Calculated properties

In the lab, Fe3Si (Fm-3m) shows a volume of 11.34 Å³/atom (diffraction). Calculations on Fe$_{3}$Si [Pm-3n, #223] with r²SCAN yield a volume per atom of 11.7 Å³/atom.

With r²SCAN, we obtain for Hf$_{2}$Zr$_{4}$Pb$_{2}$SnC$_{4}$ [R3m, #160] a volume per atom of 17.5 Å³/atom.

Measurements on BaS (Fm-3m) find a volume of 32.58 Å³/atom (diffraction). With r²SCAN, we obtain for BaS [P6$_{3}$/mmc, #194] a volume per atom of 33.1 Å³/atom.

With r²SCAN, we obtain for FeRh2Zn [Fm-3m] a volume per atom of 13.2 Å³/atom.

Calculations on LaY$_{7}$O$_{12}$ [C2/c, #15] with r²SCAN yield a volume per atom of 15.3 Å³/atom.

In experiments on NaGe3P3 (Pmc21), the volume is 22.51 Å³/atom (93 K, diffraction). Calculations on NaGe$_{3}$P$_{3}$ [P4/m, #83] with r2SCAN+rVV10 yield a volume per atom of 25.7 Å³/atom.

With r2SCAN+rVV10, we obtain for GdBi$_{23}$Se$_{30}$S$_{6}$ [Cm, #8] a volume per atom of 29.6 Å³/atom.

Calculations on Li$_{2}$Ca$_{2}$IF$_{5}$ [P4/nmm, #129] with r²SCAN yield a volume per atom of 14.8 Å³/atom.

With r²SCAN, we obtain for LaSc$_{4}$GeN$_{3}$ [Cmcm, #63] a volume per atom of 16.3 Å³/atom.

Calculations on In$_{3}$GaO$_{6}$ [Pmmn, #59] with r²SCAN yield a volume per atom of 12.4 Å³/atom.

With r2SCAN+rVV10, we obtain for BaPb3S4 [Pm-3m] a volume per atom of 27.8 Å³/atom.

As measured, CaZn(AsO4)(OH) (P212121) has a volume of 11.19 Å³/atom (diffraction). Calculations on CaZn(AsO4)(OH) [P212121] with r²SCAN yield a volume per atom of 11.1 Å³/atom.

Calculations on Ta3Ru8Al5 [Pm-3m] with r²SCAN yield a volume per atom of 14.2 Å³/atom.

Calculations on ZnMn2O3 [C2/m] with r²SCAN yield a volume per atom of 10.4 Å³/atom.

Calculations on Y$_{5}$Ta$_{2}$N$_{5}$ [I4/mmm, #139] with r²SCAN yield a volume per atom of 15.5 Å³/atom.

Calculations on K$_{4}$PbF$_{6}$ [R-3c, #167] with r2SCAN+rVV10 yield a volume per atom of 18.7 Å³/atom.

With r²SCAN, we obtain for Ta$_{2}$CSe [P-3m1, #164] a volume per atom of 16.3 Å³/atom.

With r2SCAN+rVV10, we obtain for Bi$_{3}$Mg$_{2}$Br$_{4}$ [P3, #143] a volume per atom of 31.6 Å³/atom.

Calculations on Ba$_{4}$Mn$_{4}$MoO$_{3}$(PO$_{4}$)(P$_{2}$O$_{7}$)$_{3}$ [P1, #1] with r2SCAN+U yield a volume per atom of 13.5 Å³/atom.

With r2SCAN+U, we obtain for Mg$_{4}$Mo$_{2}$O$_{9}$ [C2/c, #15] a volume per atom of 10.6 Å³/atom.

Experimentally, AgNiO2 (R-3m) has a volume of 11.45 Å³/atom (diffraction). With r²SCAN, we obtain for AgNiO$_{2}$ [Cm, #8] a volume per atom of 12.1 Å³/atom.

Calculations on TaNi$_{5}$Te$_{2}$ [I4/mmm, #139] with r2SCAN+D4 yield a volume per atom of 16.4 Å³/atom.

Calculations on PaO(BO$_{3}$) [Amm2, #38] with r2SCAN+rVV10 yield a volume per atom of 15.1 Å³/atom.

Calculations on AgIn$_{2}$SbTe$_{2}$ [I-4m2, #119] with HSE06+D3 yield a volume per atom of 32.7 Å³/atom.